compound & space group & system & theory & volume [Å³ per atom] & measured \\
\hline
ordered In$_{0.5}$Ga$_{0.5}$P$_{0.5}$As$_{0.5}$ & Pmm2 & - & PET-OMat-S (machine-learned potential) & 25 & - \\
NiAs-type MoN & P63/mmc & +1.5% biaxial strain in the (0001) plane & DFT (PBEsol) & 10 & unstrained MoN (P63mc): volume = 10.01 Å³/atom (diffraction) \\